Compound & Space group & System & Functional & Remark & Result & measured \\
\hline
Sc$_2$ZrPt$_3$ & Immm, orthorhombic & - & AM05 & - & density of states within about 0.2 eV of the Fermi energy 0.532 states/eV per atom & - \\
BaCa$_8$P$_6$ & R$\bar{3}$, rhombohedral & - & r2SCAN & - & heat of formation -1.31 eV per atom & - \\
Cd$_2$Pb$_2$BiAs$_3$ & C2, monoclinic & - & PBEsol & - & heat of formation 0.11 eV per atom & - \\
YRuSi & P4/nmm, tetragonal & - & PBEsol & - & single-crystal elastic constant C33 152.0 GPa; single-crystal elastic constant C44 47.25 GPa; ħω_p (directional average) 3.425 eV; Drude plasma frequency for light polarized in the basal plane 3.389 eV; intraband plasma energy for polarisation parallel to the c axis 3.494 eV; orientationally averaged ρλ figure of merit 15.86 10⁻¹⁶ Ω m² & - \\
Ca$_2$GaSi & Amm2, orthorhombic & - & r2SCAN & - & electron-phonon coupling strength λ 0.215; average distance an electron travels between collisions at 300 K 9.888 nm & - \\
ordered MgSnSe$_{1.5}$Te$_{0.5}$ & Cm, monoclinic & - & HSE06 & - & calculated VBM–CBM gap 0.74 eV & - \\
InBNP & P3m1, trigonal & - & r2SCAN & - & cell volume per atom 13.9 Å^3/atom & - \\
LaPd$_4$Al$_3$ & R$\bar{3}$m, rhombohedral & - & PET-OMat-S (machine-learned potential) & - & heat of formation -0.87 eV per atom & - \\
La3Au3SbAs2H3 & R3 & - & r2SCAN & doubtful & m$_e$* 0.74 m_e & - \\
Rh$_3$NiGa$_2$ & P$\bar{3}$m1, trigonal & - & optB88-vdW+SOC & - & density of states within about 0.2 eV of the Fermi energy 0.915 states/eV per atom; maximum local spin moment 0.562 μB; max. abs. orbital moment on a single atom 0.069 μB & - \\
Sr2La4Pd3Pt3 & I4/mmm & - & r²SCAN+SOC & - & density of states within about 0.4 eV of the Fermi energy 0.536 states/eV per atom & - \\
CoSnSb & F-43m & - & PET-OMat-S (machine-learned potential) & - & cell volume per atom 20.3 Å^3/atom & - \\
CdSnSeTe & R3m, rhombohedral & - & WC & - & cell volume per atom 35.2 Å^3/atom & - \\
Ta5TiN6 & Imm2 & - & PBEsol & - & bulk resistivity at room temperature 17.3 μΩ-cm & - \\
Pb$_4$SbBiO & I4mm, tetragonal & - & r2SCAN & - & lowest zone-center optical phonon frequency (negative if imaginary) -32.65 cm^-1 & - \\
BaPb$_3$Se$_4$ & Cmmm, orthorhombic & - & PBEsol & without LO-TO splitting & top zone-centre optical mode 151 cm^-1 & - \\
ZrWNb2 & Fm-3m & - & MACE-MPA-0 (machine-learned potential) & - & lowest zone-center optical phonon frequency (negative if imaginary) 99.57 cm^-1 & - \\
SrCaMgTe$_3$ & C2/c, monoclinic & - & HSE06 & - & D$_{calc}$ 4.620 g cm⁻³; average nearest-neighbor distance 3.077 angstrom; length of lattice vector a 7.817 angstrom; b 13.44 angstrom; c-axis lattice parameter 7.811 angstrom; lattice angle β of the conventional cell 110.4 ° & - \\
Pd$_2$CdZn$_6$ & P$\bar{6}$2m, hexagonal & - & r²SCAN+SOC & - & cell volume per atom 15.1 Å^3/atom & - \\
BaSrAlNbO$_6$ & F$\bar{4}$3m, cubic & - & PET-OMat-S (machine-learned potential) & doubtful: the cell and its end members may not have kept one structure & ΔE$_{mix}$ vs. Fm$\bar{3}$m Sr$_2$AlNbO$_6$ and Fm$\bar{3}$m Ba$_2$AlNbO$_6$ 7.67 meV atom⁻¹ & - \\
PdCu$_4$ & I4/m, tetragonal & [001] axis strained uniaxially by +0.75% & PBEsol & without LO-TO splitting & top zone-centre optical mode 232 cm^-1 & - \\
ordered In$_{0.25}$Ga$_{0.25}$Al$_{0.5}$N & I$\bar{4}$2m, tetragonal & +2.4% biaxial (001) strain at constant perpendicular cell length & vdW-DF-C09 & - & calculated minimum direct band gap 1.779 eV & - \\
B1 tantalum(IV) carbide & - & +1.6% biaxial strain parallel to (110) & HSE06 & - & density of states within about 0.2 eV of the Fermi energy 0.256 states/eV per atom; average Fermi velocity 11.65 10⁵ m/s; average in-plane stress (tensile positive) 11.01 GPa & - \\
CsMgAgS$_2$ & Cmme, orthorhombic & - & HSE06 & - & heat of formation -1.14 eV per atom & - \\
Mg$_3$Zn$_3$S$_5$Se & P3m1, trigonal & - & PBEsol & - & Debye temperature Θ$_D$ from the average sound velocity 316.8 K & - \\
Na$_2$CdSbH & P4/mmm, tetragonal & - & SCAN & - & heat of formation -0.25 eV per atom & - \\
Cd$_3$HgZn$_3$Se$_7$ & R3m, rhombohedral & - & r2SCAN & - & D$_{calc}$ 5.817 g cm⁻³; average nearest-neighbor distance 2.535 angstrom; length of lattice vector a 4.186 angstrom; c-axis lattice parameter 72.63 angstrom; ⟨d⟩ from the Se site to its 4 NNs 2.576 angstrom & - \\
CaFeOS & P2$_1$, monoclinic & +2.4% biaxial strain parallel to (100) & HSE06 & - & cell volume per atom 18.4 Å^3/atom & unstrained CaFeOS (P63mc): volume = 17.29 Å³/atom (293 K, diffraction) \\
Rb$_2$AgRhH$_6$ & P$\bar{3}$m1, trigonal & -4.5% biaxial strain parallel to (0001) & r²SCAN+D3(BJ)-ATM & without LO-TO splitting & top zone-centre optical mode 1855 cm^-1 & - \\
CaMg$_6$Sc & P$\bar{6}$m2, hexagonal & in the unit cell of CaMg$_6$Y & r2SCAN & - & bulk resistivity at room temperature 19.0 μΩ-cm & - \\
Ta5NbSi2 & P-4m2 & - & PET-MAD-S 1.6 (machine-learned potential) & doubtful: the cell and its end members may not have kept one structure & ΔE$_{mix}$ vs. Pm$\bar{3}$n Nb$_3$Si and Pm$\bar{3}$n Ta$_3$Si 6.504 meV atom⁻¹ & - \\
Sr3SbBr3 & Pm-3m & - & HISS & - & calculated VBM–CBM gap 2.53 eV & - \\